Formula & Space group & Case & Functional & Volume [Å³/atom] & experiment \\
\hline
NbTiSi2 & Cmmm & - & BLYP & 16.3 & - \\
HfNiGe2Si2 & F222, No. 22 & P = 4.5 GPa & PBE & 15.1 & - \\
InGaZnO4 & R3m & - & PBEsol & 11.6 & - \\
c-BP & - & - & PBE+D3(BJ) & 11.7 & volume = 11.77 Å³/atom (diffraction) \\
PbSiO3 & Pm-3m, No. 221 & - & vdW-DF2 & 11.3 & PbSiO3 (P2/c): volume = 14.79 Å³/atom (diffraction) \\
Y3Sc2In3N8 & Cm & +1% biaxial strain in the (010) plane & PET-OMAD-S (machine-learned potential) & 13.0 & - \\
Pt3SSe5 & R3, No. 146 & - & PBE+D3(BJ) & 19.4 & - \\
WMoS4 & P-6m2 & +1% uniaxial strain along [11-20] & rev-vdW-DF2 & 18.0 & - \\